Calculated properties

We ran PBE+D3(BJ) on trigonal In4SSeTe2 (P3m1, no. 156) (ordered, space group P3m1, 25% unlike pairs) and found that its volume per atom is 31.2 Å3/atom.
When monoclinic Bi2Sb2Se3Te3 (Cm, no. 8) (+3% isotropic strain within the (001) plane) is calculated with PET-MAD-S 1.6+D3(BJ) (machine-learned potential), the volume per atom is 31.9 Å3/atom.
When tetragonal manganese telluride (I-4m2, no. 119) is calculated with LDA, the volume per atom is 27.2 Å3/atom. As measured, MnTe (P63/mmc) has a volume of 26.62 Å³/atom (diffraction).
When cubic AgTi3 (Pm-3m, no. 221) is calculated with MACE-MPA-0 (machine-learned potential), the volume per atom is 17.1 Å3/atom. Measurements on AgTi3 (P4/mmm) find a volume of 17.31 Å³/atom (diffraction).
We ran PET-MAD-S 1.6 (machine-learned potential) on monoclinic HfN7V2Zr4 (Cm, no. 8) (-2% isotropic strain within the (001) plane) and found that its volume per atom is 10.9 Å3/atom.
When hexagonal AlC (P6_3/mmc, no. 194) is calculated with rev-vdW-DF2, the volume per atom is 11.6 Å3/atom.
We ran PBE+D3(BJ) on monoclinic AsSb3Se3Te3 (Cm, no. 8) and found that its volume per atom is 28.4 Å3/atom.
When tetragonal BaO6SnSrZr (P4/nmm, no. 129) is calculated with r²SCAN, the volume per atom is 14.1 Å3/atom.
When rhombohedral C7Nb3Ta4 (R-3m, no. 166) is calculated with PBEsol, the volume per atom is 11.0 Å3/atom.
When Zn2Al2O5 (P63/mmc) is calculated with PBEsol, the volume per atom is 10.2 Å3/atom.
We ran MACE-MPA-0 (machine-learned potential) on PdNiSi4 (R-3m) and found that its volume per atom is 14.9 Å3/atom.
We ran r²SCAN+D3(BJ) on Ga4Te3Se (P-6m2) and found that its volume per atom is 29.0 Å3/atom.